Cs<sub>2</sub>SrClI<sub>3</sub> [Immm, No. 71]
functional: mBJ
calculated energy gap: 5.42 eV

TiFe<sub>3</sub>Al<sub>2</sub> [P4/mmm, No. 123]
functional: r²SCAN-L
calculated energy gap: 0.00 eV

Cu2Al2SeTe3 [C2]
functional: DFT (LDA)
atomic volume: 25.2 A^3/atom

CaTiN<sub>2</sub> [I-42d, No. 122]
functional: MS1
atomic volume: 14.6 A^3/atom
measured: CaTiN2 (Pmmn): volume = 13.41 Å³/atom (293 K, diffraction)

NiIr<sub>2</sub>Se<sub>4</sub> [C2/m, No. 12], -0.8% uniaxial deformation along [001]
functional: DFT-r2SCAN
longest center-to-vertex distance in the Ir coordination polyhedron: 2.786 Å

Hf<sub>2</sub>V<sub>3</sub>Rh [R-3m, No. 166], (0001) plane strained biaxially by +0.5%
functional: DFT-r2SCAN
atomic volume: 16.2 A^3/atom

BaNi<sub>2</sub>Ga<sub>5</sub> [Immm, No. 71]
functional: DFT-PBEsol
enthalpy of formation: -0.47 eV per atom

Co<sub>2</sub>Cu<sub>2</sub>Ni<sub>3</sub> [Cm, No. 8]
functional: DFT-r2SCAN
crystallographic density D<sub>x</sub>: 9.171 g/cm3
mean nearest-neighbour distance: 2.449 Å
a-axis lattice constant: 7.980 Å
lattice constant b: 3.560 Å
unit cell dimension c: 5.392 Å
β (conventional cell): 95.54 °

Ni2AgCu5 [Pmm2], -3% uniaxial strain along [100]
functional: TASK
DOS near E<sub>F</sub> (about ±0.2 eV): 0.440 states/eV per atom

LuHgSn<sub>2</sub> [P4/nmm, No. 129]
functional: DFT-PBEsol
enthalpy of formation: -0.43 eV per atom

Ni<sub>4</sub>CuSn [C2/m, No. 12]
functional: DFT-PBEsol
DOS near E<sub>F</sub> (about ±0.2 eV): 0.821 states/eV per atom

C17H15NO4 [P1], at 3 GPa
functional: rVV10
calculated minimum direct band gap: 2.100 eV